First-principles data

At the TPSS level, AlInScZr (I4/mmm, #139) (remark: doubtful: it includes the strain energy of another functional's geometry) shows an energy of mixing from Zr2InAl and Sc2InAl in the P4/mmm structure of 20.33 meV/atom.
According to AM05, InZnLaMg (F-43m, #216) has a volume of 23.8 Å³ per atom.
According to HSE, Co₃Ru₃MoTi (P4mm, #99) has a density of states within about 0.2 eV of the Fermi level of 0.657 states/eV per atom.
At the HISS level, Sr2CN2F2 (P-3m1) (+1% uniaxial strain along [1-100], other dimensions held) (remark: without LO-TO splitting) shows a highest zone-center phonon of 2197 cm⁻¹.
At the GGA-PBEsol level, BiIr₂Ti₂Sb (P-4m2, #115) shows a formation energy of -0.62 eV per atom.
According to r2SCAN+D3(BJ), BiPTe₂I₂ (Pm, #6) has a theoretical band gap of 0.87 eV.
At the optB88-vdW level, hexagonal-diamond Ge (P6₃/mmc, #194) (+2.4% biaxial strain in the (11-20) plane, other dimensions held) shows an energy relative to the unstrained cell of 11.64 meV/atom and a mean in-plane stress, positive in tension of 3.065 GPa.
At the MACE-MPA-0+D3(BJ) (machine-learned potential) level, InGaSSe (P63mc) (+0.75% shear strain between [1-100] and [0001]) shows a lowest optical phonon at the zone centre (negative if imaginary) of 20.29 cm⁻¹.
According to AM05, CuWTi (P4/nmm, #129) (+3.6% biaxial strain in the (110) plane) has a volume of 14.9 Å³ per atom.
According to HSE, L10 AuCu (P4/mmm) (+2% uniaxial strain along [100], other dimensions held) has a theoretical band gap of 0.00 eV.
At the MACE-MPA-0 (machine-learned potential) level, ScAcAgKSe₄ (P2/m, #10) shows a shear modulus (Hill average) of 15.76 GPa, a Young's modulus (Hill average) of 41.77 GPa, a highest zone-centre vibration of the computed cell of 212.0 cm⁻¹, a Poisson's ratio (Hill average) of 0.326, a longitudinal speed of sound in a polycrystal of 3.339 km/s and a transverse speed of sound in a polycrystal of 1.698 km/s.
According to HSE06+BSE, Zn₂MgSrHF₇ (Amm2, #38) has a binding energy of the lowest direct exciton of 1.850 eV, an energy of the lowest bright exciton of 4.014 eV and a refractive index at 589 nm with excitons of 1.608.
According to DFT-LDA, PdBa₂H₄ (I4/mmm, #139) has a volume of 16.3 Å³ per atom.
At the HSE level, Ni₂GeO₄ (Fd-3m, #227) (at 4 GPa) shows a magnetic moment of 0.57 μB per atom.
According to LAK, Cd4TeO3 (P-43m) (remark: doubtful: it includes the strain energy of another functional's geometry) has a formation energy of -0.98 eV per atom.
At the r²SCAN level, ScGa2Al2N5 (R3m) (+0.5% biaxial strain in the (0001) plane) shows an energy relative to the unstrained cell of 0.754 meV/atom and a mean in-plane stress, positive in tension of 2.069 GPa.
According to r²SCAN, GeSi₂ (P-3m1, #164) (-1.5% biaxial strain in the (0001) plane) (remark: without LO-TO splitting) has a highest zone-center phonon of 513 cm⁻¹.
According to GGA-PBEsol, AgScSi (P-6m2, #187) has a bulk modulus of 112 GPa.
According to r²SCAN, Ga₄BP₅ (I-4m2, #119) has a hole mass (harmonic mean over directions) of 0.240 m_e.
At the PET-OMAD-S (machine-learned potential) level, Ga₃P₂As (Pmn2₁, #31) shows a formation energy of -0.37 eV per atom.
According to GGA-PBEsol, TiHf₂Zr₃Ge₂Si (Amm2, #38) has a bulk modulus of 139 GPa.
At the GGA-PBEsol level, RhAuS₂ (R-3m, #166) shows an elastic Debye temperature of 262.0 K.
At the DD-RSH-CAM level, ordered CsLiCdTe₁.₅Se₀.₅ (C2, #5) shows a theoretical smallest direct gap of 2.941 eV.
At the Stillinger-Weber (force field) level, ordered Zn₀.₅Hg₀.₅Te (P3m1, #156) (+3% biaxial strain in the (11-20) plane, other dimensions held) (remark: without LO-TO splitting) shows a highest zone-center phonon of 255 cm⁻¹.
According to r²SCAN, L12 Ir₃Ti (Pm-3m, #221) (+2% biaxial strain in the (111) plane, other dimensions held) has a mean distance to the nearest neighbour of 2.741 Å, a shortest distance from Ir to its first shell of neighbours of 2.741 Å and a longest distance from Ir to its first shell of neighbours of 2.777 Å.
According to optB86b-vdW, SnAlMg₂ (I4/mmm, #139) has a density of states within about 0.2 eV of the Fermi level of 0.425 states/eV per atom, a mean Fermi velocity of 11.97 10⁵ m/s, a Drude plasma energy (mean over directions) of 9.065 eV, a Drude plasma energy (in the basal plane) of 9.577 eV, a Drude plasma energy (along c) of 7.943 eV and a resistivity times mean free path, ρλ (mean over directions) of 7.917 10⁻¹⁶ Ω m².
At the r²SCAN level, TiNbTaN₃ (Amm2, #38) shows an electron-phonon coupling constant λ of 0.383 and an electrons' mean free path at 300 K of 4.210 nm. Experiment gives TiNbTaN3 (alloy, Fm-3m) an electron–phonon coupling constant of 0.61 (by McMillan's formula, McMillan formula from Tc and calorimetric Debye temperature).
According to SevenNet-l3i5 (machine-learned potential), YLa₃O (Pm-3m, #221) has a volume of 28.2 Å³ per atom.
At the r²SCAN level, InCd₂KSe₄ (I-42m, #121) (+3% biaxial strain in the (001) plane, other dimensions held) shows a lowest optical phonon at the zone centre (negative if imaginary) of 41.92 cm⁻¹.
At the r²SCAN level, IrW (Cmmm, #65) (on the lattice of VIr) shows a mean distance to the nearest neighbour of 2.500 Å and a mean distance from the W site to its 11 nearest neighbours of 2.652 Å.
According to EAM (force field), AgAuMg₂ (Fm-3m, #225) (started as I4/mmm) has a volume of 19.4 Å³ per atom.
According to r²SCAN, CuLa₃SiSe₇ (P6₃, #173) has a formation energy of -1.70 eV per atom.